Simulation summary

Pb₅S₄Te (I4̄m2) by PET-OMat-S (machine-learned potential) → volume 38.6 Å³/atom
Co (Fm-3m) by LDA → volume 10.0 Å³/atom; vs expt.: volume 11.13 Å³/atom (291 K, diffraction)
fluorite-type ScH₂, +2% biaxial strain in the (001) plane by r²SCAN → volume 9.3 Å³/atom; vs expt.: unstrained ScH2 (Fm-3m): volume 9.12 Å³/atom (diffraction)
WZrO₅ (Pm) by PBEsol → volume 13.7 Å³/atom
MgZn3O4 (Cm), +1% uniaxial strain along [001] by PBE → volume 12.3 Å³/atom
Nb₃TaAs₂P₂ (Cm) by PET-OMat-S (machine-learned potential) → volume 16.9 Å³/atom
InNi₂Sb (Fm3̄m), at 4 GPa by PET-OMat-S (machine-learned potential) → volume 15.8 Å³/atom
TiW3 (P2/m), -1.5% uniaxial strain along [001] by LDA → volume 15.1 Å³/atom